First-principles data

Sr2Ca2SiGe (#115) by HSE06 → calculated energy band gap 0.87 eV
Fe8Zr2SiGe3 (#38), antiferromagnetic order between adjacent (100) planes by HISS → atomic volume 14.9 Å^3/atom
Ta-Ru compound TaRu (#123) by BLYP → atomic volume 16.6 Å^3/atom; vs measured: volume 15.96 Å³/atom (diffraction)
FeCs2BrF6 (#139), FM ordering by PBEsol+SOC → magnetization M 0.50 μ_B/atom